PbHfS3 in Pm-3m
functional: HSE06 hybrid DFT
volume per atom: 23.9 Å^3/atom
observed: PbHfS3 (Pnma): volume 23.40 Å³/atom (diffraction)